First-principles data

[DFT-r2SCAN] Y₄Ti₃SnO₁₄ (space group R3̄m), +4.5% shear, axes [11̄00] and [112̄0] (remark: doubtful): hole conductivity effective mass (directional harmonic mean) = 0.828 mₑ
[DFT-PBEsol] MgGeSb₂ (space group R3̄m): density of electronic states g(E) within roughly 0.2 eV on either side of the Fermi level = 0.541 states/eV per atom, mean magnitude of the group velocity on the Fermi surface = 7.700 10⁵ m/s
[PET-MAD-S 1.6 (machine-learned potential)] Ti5SnN6 (space group C2/m): GH = 165.3 GPa, E_VRH = 407.9 GPa
[DFT-PBE] Li4RuIrO6 (space group C2), +0.8% biaxial strain in the (010) plane: a-axis lattice constant = 5.155 Å, lattice parameter b = 8.799 Å, cell length c = 5.222 Å, mass density = 6.194 g/cm^3, mean nearest-neighbour distance = 2.053 Å, minimum distance from O to its nearest neighbors = 2.016 Å
[Stillinger-Weber (force field)] CdZn4S4Se (space group R3m), +6.75% shear strain between [1-100] and [0001]: strain-induced change in total energy = 8.579 meV atom⁻¹, shear stress = 2.002 GPa
[DFT-PBE] cubic perovskite barium titanium oxide, +3.6% shear, axes [110] and [001]: computed lowest direct band-gap energy E_dir = 1.669 eV; vs experiment: unstrained BaTiO3 (Pm-3m): band gap 3.41 eV (thermal gap from high-temperature equilibrium conductivity (above 600 C), conductivity minimum vs PO2)
[MACE-MPA-0 (machine-learned potential)] LuGaAl₂O₆ (space group Cm): formation energy = -2.8 eV atom⁻¹
[PBE+D4] In₄P₂AsSb (space group P4̄m2), under an applied pressure of 8 GPa: computed lowest direct band-gap energy E_dir = 0.245 eV
[DFT-PBE] TaVO₅ (space group P2₁/m): atomic volume = 13 Å^3/atom; vs experiment: TaVO5 (Pnma): volume 16.19 Å³/atom (diffraction)
[rev-vdW-DF2] wurtzite zinc(II) oxide: bulk modulus = 137 GPa; vs experiment: bulk modulus 139.4 GPa (zincite, polycrystal, 298 K, adiabatic, 99% dense, ultrasonic interferometry)
[DFT-PBE] In₄AlP₅ (space group Imm2), under an applied pressure of 6 GPa: hole conductivity effective mass (directional harmonic mean) = 0.219 mₑ
[DFT-PBEsol] Pb₂GeSn (space group R3m): density of electronic states g(E) within roughly 0.2 eV on either side of the Fermi level = 0.205 states/eV per atom, mean magnitude of the group velocity on the Fermi surface = 6.794 10⁵ m/s
[DFT-HSE06] PbCdSSe (space group Pmm2), same cell size and shape as PbZnSSe: computed bandgap energy = 1.1 eV
[DFT-PBEsol] Ti₃V₂Si₃ (space group P6₃/mcm), biaxially strained by -3% in the (101̄0) plane, cell otherwise fixed: density of electronic states g(E) within roughly 0.4 eV on either side of the Fermi level = 0.628 states/eV per atom, strain-induced change in total energy = 34.35 meV atom⁻¹, mean biaxial stress (tension positive) = -14.01 GPa
[DFT-PBEsol] Sn₂ZrTiO₆ (space group P4/mmm), same cell size and shape as Pb₂ZrTiO₆: mean nearest-neighbour distance = 2.136 Å, average distance from the Sn site to its 12 nearest neighbors = 2.858 Å
[DFT-PBE] PbTiN₂ (space group R3̄m): density of electronic states g(E) within roughly 0.2 eV on either side of the Fermi level = 0.152 states/eV per atom, mean magnitude of the group velocity on the Fermi surface = 3.064 10⁵ m/s
[DFT-PBEsol] Ti₃Nb₃Al₂C₄ (space group P3̄m1): density of electronic states g(E) within roughly 0.4 eV on either side of the Fermi level = 0.322 states/eV per atom
[RPBE] WMo₂ (space group C2/m), +1% isotropic strain within the (001) plane: computed bandgap energy = 0.0 eV
[PET-MAD-S 1.6 (machine-learned potential)] AgAu₃Cu₂Sn₂ (space group Pm), -1.5% isotropic strain within the (001) plane: strain-induced change in total energy = 2.505 meV atom⁻¹, mean biaxial stress (tension positive) = -1.508 GPa
[GLLB-SC] ZrSi₂O₆ (space group C222): conduction-band effective mass = 0.65 mₑ
[SevenNet-l3i5 (machine-learned potential)] Sr₂MgB₂O₆ (space group C2/m) (remark: without LO-TO splitting): highest optical phonon frequency at Γ = 1218 cm^-1
[DFT-PBE] LiLaSn₂O₆ (space group Fm3̄m): mass density = 5.936 g/cm^3, mean nearest-neighbour distance = 2.199 Å, a-axis lattice constant = 8.124 Å, average distance from the Li site to its 12 nearest neighbors = 2.872 Å
[DFT-PBE] TiRuNi₂Si₈ (space group Cmmm), under an applied pressure of 12 GPa: density of electronic states g(E) within roughly 0.4 eV on either side of the Fermi level = 0.291 states/eV per atom
[DFT-PBEsol] MoAg (space group Cmmm): longest Mo bond length in the first coordination shell = 3.346 Å
[r2SCAN+rVV10] Pb₂Sb₂O₅ (space group P3̄m1): formation energy = -0.9 eV atom⁻¹
[DFT-r2SCAN] PtIrGeSi (space group P4mm) (remark: doubtful: it includes the strain energy of another functional's geometry): formation energy = -0.4 eV atom⁻¹
[PET-OMat-S (machine-learned potential)] CdZnSSe (space group P3m1): elastic constant C44 = 18.75 GPa, polycrystalline Poisson's ratio ν (Hill average) = 0.324, polycrystalline longitudinal elastic wave velocity vl = 4.076 km s⁻¹, isotropic aggregate VS = 2.081 km s⁻¹, Debye temperature from elastic constants = 237.8 K
[DFT-r2SCAN] Sr₂HfSnO₆ (space group I4/m): mass density = 7.018 g/cm^3, mean nearest-neighbour distance = 2.171 Å, a-axis lattice constant = 5.717 Å, cell length c = 8.230 Å, average distance from the Sn site to its 6 nearest neighbors = 2.057 Å
[DFT-PBEsol] MgZnO2 (space group R-3m): static εr = 16
[MACE-MPA-0 (machine-learned potential)] TaNb₆N₇ (space group P6̄m2), -1.2% isotropic strain within the (0001) plane: atomic volume = 11 Å^3/atom
[DFT (LDA)] hexagonal GST-147 (space group P3̄m1), +1% isotropic strain within the (0001) plane: strain-induced change in total energy = 1.498 meV atom⁻¹, mean biaxial stress (tension positive) = 0.787 GPa
[PET-OMat-S+D3(BJ) (machine-learned potential)] manganese(II) selenide (space group Pmc2₁), uniaxial strain ∥ [100]: -2% (remark: doubtful): strain-induced change in total energy = 1.212 meV atom⁻¹, tension-positive uniaxial stress = -0.773 GPa